Crystal; Symmetry; System; Method; Result; measured
tetragonal intermetallic ScHfZnSn; P4mm, No. 99; -; PET-OMat-S (machine-learned potential); "second-order elastic constant C44 38.82 GPa; VRH Poisson's ratio 0.343; longitudinal wave speed c_L in a polycrystal 3.792 km/s; transverse sound velocity v_t of the polycrystalline aggregate 1.853 km/s; θ_D^el 227.0 K"; -
monoclinic calcium aluminum germanide CaAl3Ge; Cm, No. 8; -; DFT (PBEsol); mean radius of the first coordination shell around the aluminum site 2.867 Å; -
hexagonal intermetallic Mg2AgAl; P63/mmc, No. 194; at the lattice parameters of Mg2PdAl; r2SCAN+SOC; calculated band-gap energy 0.00 eV; -
trigonal Ga2Al4N5P; P3m1, No. 156; +1.5% (11-20) biaxial strain; DFT (PBEsol); atomic volume 12.3 Å³/atom; -
rhombohedral barium magnesium aluminum oxide Ba2MgAl2O6; R-3m, No. 166; -; DFT (PBEsol); CBM effective mass 0.37 m_0; -
monoclinic K3Bi3Te2SSe3; Cm, No. 8; -; DFT (r2SCAN); CBM effective mass 0.20 m_0; -
wurtzite CdS; P63mc; +0.5% uniaxial strain along [1-100]; DFT (r2SCAN); atomic volume 25.5 Å³/atom; unstrained CdS (P63mc): volume = 25.12 Å³/atom (diffraction)
trigonal VZr2S3Se3; P3m1, No. 156; -; LDA+SOC; magnetic moment 0.12 μ_B/atom; -